{"compound": "Ga2AlP3", "space_group": "I-4m2", "system": "at 3 GPa", "method": "LMBJ", "calculated direct gap Eg,dir [eV]": 2.512}
{"compound": "Ag1 Li1 Mo1 O4", "space_group": "I-4", "method": "DD-r2SCANH", "calculated direct gap Eg,dir [eV]": 6.079}
{"compound": "NaBiF6", "space_group": "P312", "method": "HISS", "calculated direct gap Eg,dir [eV]": 6.883}
{"compound": "Cd1 Mg1 Pb1 Se4 Zn1", "space_group": "I-4", "system": "[110] axis strained uniaxially by +2%", "method": "HSE12s", "calculated direct gap Eg,dir [eV]": 2.782}
{"compound": "ordered Mg0.4Zn0.6Se0.8Te0.2", "space_group": "Imm2", "system": "external pressure of 4 GPa", "method": "AK13", "calculated direct gap Eg,dir [eV]": 3.092}
{"compound": "alpha-AgGaO2", "space_group": "R-3m", "system": "+3% shear strain between [11-20] and [0001]", "method": "DFT-HSE06", "calculated direct gap Eg,dir [eV]": 3.446, "strain energy per atom [meV atom⁻¹]": 0.493, "shearing stress (τ) [GPa]": 0.439, "experimental value": "unstrained AgGaO2 (Pna21): band gap 2.19 eV (powder)"}
{"compound": "SeOF2 (selenium oxydifluoride)", "space_group": "P1", "system": "external pressure of 3 GPa", "method": "optB88-vdW", "calculated direct gap Eg,dir [eV]": 4.010}
{"compound": "BiSeBr", "space_group": "P21/m", "system": "on the lattice of BiTeBr", "method": "vdW-DF3-opt1", "calculated direct gap Eg,dir [eV]": 1.591, "experimental value": "BiSeBr (Pnma): smallest direct gap 1.54 eV (film, room-temperature photoluminescence peak)"}
{"compound": "Mg5ZnTe6", "space_group": "P-31m", "system": "+1% uniaxial strain along [0001]", "method": "DFT-HSE06", "calculated direct gap Eg,dir [eV]": 0.585, "strain energy per atom [meV atom⁻¹]": 0.690, "σ (uniaxial, tension positive) [GPa]": 0.860}
{"compound": "Pb1 S4 Si1", "space_group": "I-4", "system": "constrained to the GeSiS4 lattice", "method": "DFT-PBEsol", "calculated direct gap Eg,dir [eV]": 0.665}
{"compound": "MgCdS2", "space_group": "P3m1", "system": "-3% uniaxial strain along [1-100], other dimensions held", "method": "BEEF-vdW", "calculated direct gap Eg,dir [eV]": 2.004}
{"compound": "Mg2 O1 S1", "space_group": "Pmmn", "system": "external pressure of 4 GPa", "method": "DFT-r2SCAN", "calculated direct gap Eg,dir [eV]": 3.884}
{"compound": "S3 Se5 Sn3 Zr1", "space_group": "P3m1", "system": "constrained to the TiSn3S3Se5 lattice", "method": "DFT-HSE06", "calculated direct gap Eg,dir [eV]": 1.531}
{"compound": "trirutile zinc tantalate", "system": "[001] axis strained uniaxially by +3%", "method": "DFT-HSE06", "calculated direct gap Eg,dir [eV]": 4.368, "experimental value": "unstrained ZnTa2O6 (Pbcn): band gap 4.36 eV"}
{"compound": "Ag2 Cl6 Zr1", "space_group": "R-3", "method": "DSH", "calculated direct gap Eg,dir [eV]": 5.574}
{"compound": "Ga1 H1 P1 Rb1", "space_group": "P6_3mc", "method": "M05-2X", "calculated direct gap Eg,dir [eV]": 4.880}
{"compound": "KHCl2", "space_group": "I4/mcm", "method": "DFT-HSE06", "calculated direct gap Eg,dir [eV]": 6.944}
{"compound": "ordered Sr0.75Ca0.25Se2", "space_group": "P2", "system": "ε = +2.4% along [001], all other strain components zero", "method": "TPSSh", "calculated direct gap Eg,dir [eV]": 1.369}
{"compound": "K2AgCuTe2", "space_group": "P-6m2", "method": "mBJ", "calculated direct gap Eg,dir [eV]": 1.486}
{"compound": "Al2InGa2As5", "space_group": "Cm", "system": "-2.4% biaxial strain in the (010) plane", "method": "DFT (LDA)", "calculated direct gap Eg,dir [eV]": 0.636}
{"compound": "ordered Hf0.25Zr0.75S0.25Se1.75", "space_group": "P3m1", "method": "GW (G0W0@r2SCAN)", "calculated direct gap Eg,dir [eV]": 1.855}
{"compound": "Cd1 S6 Sn5", "space_group": "C2/m", "method": "GW (G0W0@r2SCAN)", "calculated direct gap Eg,dir [eV]": 0.613}
{"compound": "Ba1 Bi1 O6 Sr1 Ta1", "space_group": "Cm", "method": "evGW0@PBEsol", "calculated direct gap Eg,dir [eV]": 3.778}
{"compound": "In2SbP", "space_group": "P-4m2", "method": "TASK", "calculated direct gap Eg,dir [eV]": 0.533}